Simulation summary

According to r²SCAN, a neutral La vacancy defect (next to 8 La and 4 Mg) in Mg4La3 in I4/mmm, no. 139 (35-atom simulation cell) has a DOS within ~0.4 eV of EF of 0.935 states/eV per atom.
At the LDA+U level, As substituting for Se (site 2 of 2) in MgZnSe2 in Pmc21 (1 in 16) shows a net spin magnetization integrated over the cell of 0.990 μ_B and a maximum site-projected spin moment of 0.273 μ_B.
According to rVV10, an atomically thin sheet of KPb2C2O6F in P63/mmc, no. 194 (thickness 1 layer) has an ionisation energy of 5.2 eV.
At the BEEF-vdW level, Cl substituting for F (site 3 of 3) in Pd2InF8 in C2/m (1 in 24) (remark: doubtful: it includes the strain energy of another functional's geometry) shows a ΔE_sub of 1.6 eV.
According to r²SCAN, WRuPdSi3 in Pmm2, no. 25 has an atomic volume of 16 Å³ per atom.
At the WC level, Rh substituting for Pt in CuPtF6 in R-3 (1 in 4) (remark: doubtful: it includes the strain energy of another functional's geometry) shows a ΔE_sub of -1.0 eV.
According to SOGGA, a W atom occupying a Nb lattice site in Ti2NbRuAl4 in Pmmm, no. 47 (substitution level 1/4) (remark: doubtful: it includes the strain energy of another functional's geometry) has a ΔE_sub of 0.7 eV.
At the r²SCAN level, RbMoPO5Cl in P4/nmm shows an atomic volume of 18 Å³ per atom.
According to PET-OMat-S (machine-learned potential), a (11-20)-oriented surface of Ti3Pt2NiGe3 in P3m1, no. 156 (6.2 Å thick) has a surface energy γ of 1.9 J/m^2.
At the r²SCAN level, a Sb atom occupying a W lattice site (next to 4 S and 2 Se) in a sheet of WSSe (12.5% Sb substitution) shows a work function Φ of 5.2 eV.
Measurements on SnS0.8Se1.2 (alloy, P-3m1) find a band gap of 1.53 eV (300 K, piezoreflectance). According to TPSSh, Sn5S4Se6 in P3m1 has a calculated largest gap near EF of 1.114 eV and a calculated energy of the lowest unoccupied state relative to the highest occupied state of 1.114 eV.
According to HSE06, a neutral La vacancy defect (next to 2 Pt, 1 Rh and 3 Te) in La4RhPtTe2 in P2/m, no. 10 (vs. pure elements, 32 atoms/cell) (remark: doubtful: it includes the strain energy of another functional's geometry) has a formation enthalpy of 3.6 eV.
According to HSE12s, a thin (101)-oriented layer of Ca2LaAu2 (~8 Å thick, indexed on the ordered crystal's axes, outermost Ca replaced by Mg) has a calculated energy gap of 0.0 eV.
According to HSE06, Ti3SiO in Cmcm, no. 63 has a calculated energy gap of 0.0 eV.
At the PBEsol level, a (11-20)-oriented surface of YScCSe in R3m, no. 160 (8.9 Å thick) shows a surface energy γ of 1.4 J/m^2.
According to r²SCAN+rVV10, Ba3Fe2O5Br2 in I213, no. 199 (remark: not the ground state) has a calculated largest gap near EF of 1.454 eV and a calculated energy of the lowest unoccupied state relative to the highest occupied state of 1.454 eV.
According to HSE03, Mg5Y6Bi in Immm, no. 71 has a DOS within ~0.4 eV of EF of 0.678 states/eV per atom.
According to r²SCAN, Pt2NiCuAl6 in P3m1 has a formation enthalpy of -0.8 eV per atom.
According to r²SCAN+rVV10, a Re atom occupying a Ca lattice site in CaGe2O5 in P-1, no. 2 (substitution level 1/4) has a ΔE_sub of 9.8 eV.
According to HSEsol, a (11-20)-oriented surface of KLi2LuSb2 in P-3m1, no. 164 (6.9 Å thick) has a calculated energy gap of 1.5 eV.
At the HSE06 level, CuPd5AuSn in Amm2 shows an atomic volume of 16 Å³ per atom.
According to PBEsol, Ti2WCu in P4/mmm, no. 123 has an elastic tensor component C13 of 116.3 GPa, an elastic tensor component C33 of 220.7 GPa, an elastic tensor component C44 of 65.99 GPa, a Poisson's ratio νH in the Hill approximation of 0.338, a speed of sound (longitudinal, polycrystalline) of 5.038 km/s and a transverse elastic wave velocity in the polycrystal of 2.494 km/s.
At the LAK level, Al4InGaP4As2 in Cm, no. 8 (remark: doubtful: it includes the strain energy of another functional's geometry) shows an enthalpy of mixing ΔH_mix from the Cm end members In5GaP4As2 and Al5GaP4As2 of 6.734 meV/atom.
According to r²SCAN, Os substituting for Ru in CaNi2RuO6 in R3 (1 in 4) (remark: doubtful) has a DOS within ~0.4 eV of EF of 0.246 states/eV per atom, a spin polarization near EF of 69.22 %, a net spin magnetization integrated over the cell of 24 μ_B and a maximum site-projected spin moment of 1.704 μ_B.
According to rev-vdW-DF2, InAl3Ga2Se5S in Cm, no. 8 (remark: doubtful) has an electron effective mass m* of 0.38 mₑ.
According to r²SCAN, Hf5MoN6 in P-62m, no. 189 has an atomic volume of 11 Å³ per atom.
At the HSE06 level, GaAl4P2As3 in R3m, no. 160 shows a calculated smallest direct gap of 2.390 eV and a directional harmonic mean hole mass ⟨1/mh*⟩⁻¹ of 0.270 mₑ.
At the MACE-MPA-0 (machine-learned potential) level, La2Fe3CoAs2N2 in Cm shows a formation enthalpy of -0.7 eV per atom.
At the BLYP level, NiAg2Ir4 in Cm, no. 8 shows a DOS within ~0.4 eV of EF of 1.194 states/eV per atom.
According to HSE06, a neutral La vacancy defect in La2Ni9Si in Cmmm, no. 65 (vs. pure elements, 36 atoms/cell) (remark: doubtful: it includes the strain energy of another functional's geometry) has a formation enthalpy of 5.0 eV.
At the PET-OMAD-S (machine-learned potential) level, Ge substituting for Al in ZrNbAlC in P63mc (1 in 8) shows a ΔE_sub of -0.5 eV.
At the r²SCAN+rVV10 level, CsTiTeSe in Cc, no. 9 shows an atomic volume of 38 Å³ per atom.